We ran PET-OMat-S (machine-learned potential) on spinel mercury chromium sulfide (ε_[110] = -2%, uniaxial) and found that its volume is 20 Å³/atom.

We ran r²SCAN on InAlAsBi (P3m1, trigonal) and found that its volume is 30 Å³/atom.

We ran GGA-PBE on W (tungsten) (Im-3m, cubic) (-0.75% (110) biaxial strain) and found that its volume is 16 Å³/atom. In the lab, unstrained W (Im-3m) shows a volume of 15.85 Å³/atom (diffraction).

We ran GGA-PBEsol on thallium indium disulfide-III (P63/mmc, hexagonal) (+2% (11-20) biaxial strain) and found that its volume is 24 Å³/atom. In experiments on unstrained TlInS2 (P63/mmc), the volume is 23.63 Å³/atom (diffraction).

We ran PBE+D3(BJ) on Al3B3As4P2 (Amm2, orthorhombic) and found that its volume is 20 Å³/atom.

We ran CHGNet 0.3.0 (machine-learned potential) on CoB (Pnma) (-0.75% biaxial strain in the (001) plane) and found that its volume is 8 Å³/atom. Experiment gives unstrained CoB (Pnma) a volume of 7.86 Å³/atom (diffraction).

We ran AM05 on Ti2NbN3 (P-3m1, trigonal) and found that its volume is 10 Å³/atom.

When MnNiP (P-62m, hexagonal) is calculated with GGA-PBE, the volume is 11 Å³/atom.

We ran GGA-PBEsol on HgZnSSe (R3m, rhombohedral) and found that its volume is 24 Å³/atom.

We ran MACE-MPA-0 (machine-learned potential) on Zr3TiO8 (I-42m, tetragonal) and found that its volume is 12 Å³/atom.

When layered hexagonal aluminum nitride is calculated with GGA-PBE, the volume is 10 Å³/atom. When AlN (P63mc) is measured, the volume is 10.43 Å³/atom (diffraction).

We ran GGA-PBE on NbCr2Si6 (C222, orthorhombic) (-2% (001) biaxial strain) and found that its volume is 13 Å³/atom.

We ran PET-MAD-S 1.6 (machine-learned potential) on GeSiO4 (C2, monoclinic) and found that its volume is 15 Å³/atom.

When Ba3Ti2SnO9 (Cmmm, orthorhombic) (at p = 5 GPa) is calculated with r²SCAN, the volume is 13 Å³/atom.

We ran r²SCAN on half-Heusler ZrPdSn (+1.5% (111) biaxial strain) and found that its volume is 22 Å³/atom. As measured, unstrained ZrPdSn (F-43m) has a volume of 21.05 Å³/atom (diffraction).

When Hf3Cu4Ge2 (P-62m) (+1.2% uniaxial strain along [11-20]) is calculated with PET-OMat-S (machine-learned potential), the volume is 16 Å³/atom.